| Compound | Space group | Case | Method | Remark | Result | experiment |
|---|---|---|---|---|---|---|
| GaBiS4 | Cmmm | - | WC | - | volume 23.5 Å³ per atom | - |
| monoclinic ZrTeSe₄ | C2/m | +3% biaxial strain in the (100) plane | rev-vdW-DF2 | doubtful: the gap is so narrow that the bands may be inverted | mean electron effective mass 0.10 electron masses | - |
| triclinic CuNiPt₂ | P1̄ | - | HSE06 | doubtful | net magnetic moment 0.41 μB per atom | - |
| monoclinic Se₂S | C2 | - | PET-MAD-S 1.6+D3(BJ) (machine-learned potential) | - | bulk modulus 12 GPa | - |
| rhombohedral CdSc₄Ir₂ | R3̄m | - | optB86b-vdW | - | density of states within about 0.2 eV of the Fermi level 0.716 states/eV per atom | - |
| rhombohedral CaPdAlGe | R3m | - | PET-MAD-S 1.6 (machine-learned potential) | - | shear modulus (Hill average) 33.52 GPa; Young's modulus (Hill average) 86.68 GPa; elastic constant C11 142.0 GPa; elastic constant C12 69.48 GPa; elastic constant C13 34.87 GPa; elastic constant C33 92.48 GPa | - |
| trigonal Ca₂SeF₂ | P3̄m1 | - | r²SCAN | doubtful | hole mass (harmonic mean over directions) 0.901 m_e | - |
| rhombohedral CsLaSTe | R3m | -3.6% biaxial strain in the (0001) plane | LAK | - | calculated smallest direct gap 2.147 eV | - |
| rhombohedral PbBi₂HfO₆ | R3 | - | GGA-PBEsol | - | median energy of the optical transitions 5.517 eV | - |
| monoclinic Cs₄IrS₄ | C2/m | +3% uniaxial strain along [100] | revPBE0 | not the ground state | largest spin moment on one atom 1.499 μB | - |
| CaRu2BGe2 | P4/mmm | - | HSE06 | - | density of states within about 0.2 eV of the Fermi level 0.263 states/eV per atom | - |
| orthorhombic Y₃Mn₄Ge₄ | Immm | - | PET-OMat-S (machine-learned potential) | - | bulk modulus 81 GPa | - |
| ZrSn3S4Te4 | C2 | - | MACE-MPA-0 (machine-learned potential) | - | formation energy -0.49 eV per atom | - |
| TaCoAl5 | P4/mmm | - | HSE06 | - | calculated band gap 0.00 eV | - |
| rhombohedral RuPdGe₂Si₂ | R3̄m | - | SCAN | doubtful: it includes the strain energy of another functional's geometry | formation energy -0.21 eV per atom | - |
| tetragonal Pd₂NiGa | P4/mmm | - | GGA-PBEsol | - | longitudinal speed of sound in a polycrystal 5.026 km/s; transverse speed of sound in a polycrystal 2.368 km/s; elastic Debye temperature 334.9 K | - |
| tetragonal Al₄W₅ | I4/mmm | - | GGA-PBEsol | - | lowest optical phonon at the zone centre (negative if imaginary) -60.98 cm⁻¹ | - |
| monoclinic Zr₃S₄Te₂ | C2/m | - | rVV10 | without LO-TO splitting | highest zone-center phonon frequency 310 cm⁻¹ | - |
| orthorhombic WP₂ | Cmc2₁ | +1.2% shear strain between [100] and [001] | HSE06 | - | calculated band gap 0.00 eV | unstrained WP2 (Cmc21): band gap 0 eV (a metal, no gap) |
| tetragonal InSe | I4/mmm | +0.5% biaxial strain in the (001) plane | r²SCAN | - | volume 25.2 Å³ per atom | - |
| SiCl3 | R-3 | - | DD-r²SCANH | - | calculated band gap 8.53 eV | - |
| tetragonal ScAuIn₅ | P4/mmm | - | GGA-PBEsol | - | lowest optical phonon at the zone centre (negative if imaginary) 47.57 cm⁻¹ | - |
| orthorhombic CoNi₅Ge₃ | Amm2 | - | GGA-PBEsol | - | calculated band gap 0.00 eV | - |
| triclinic CaC₂ | P1̄ | - | optB86b-vdW | - | calculated band gap 1.32 eV | - |
| hexagonal LaPdIn | P6̄m2 | - | PET-OMAD-S (machine-learned potential) | doubtful: it relaxed to a cell whose proportions differ from the given one's by over 8% | lowest optical phonon at the zone centre (negative if imaginary) 72.02 cm⁻¹ | - |
| monoclinic IrFe₅ | C2/m | - | GGA-PBEsol | - | density 12.28 g/cm³; mean distance to the nearest neighbour 2.397 Å; lattice constant a 7.809 Å; lattice constant b 3.476 Å; lattice constant c 4.953 Å; β of the conventional cell 108.5 ° | - |
| monoclinic La₄ZnCd₂HgSi₄ | C2 | - | HSE06 | - | density of states within about 0.4 eV of the Fermi level 0.456 states/eV per atom | - |
| monoclinic CrAuTe₄ | P2/m | - | GGA-PBEsol | - | volume 26.1 Å³ per atom | - |
| Ta2WAl | P4/mmm | - | LDA+SOC | - | density of states within about 0.2 eV of the Fermi level 0.571 states/eV per atom; mean Fermi velocity 3.290 10⁵ m/s | - |
| tetragonal ZrMnNi₆ | P4/mmm | - | MACE-MPA-0 (machine-learned potential) | - | volume 12.4 Å³ per atom | - |
| tetragonal MnNbZn₆ | P4/mmm | - | GGA-PBEsol | - | volume 13.8 Å³ per atom | - |
| In2AlSb3 | Cmmm | - | r²SCAN | - | volume 26.8 Å³ per atom | - |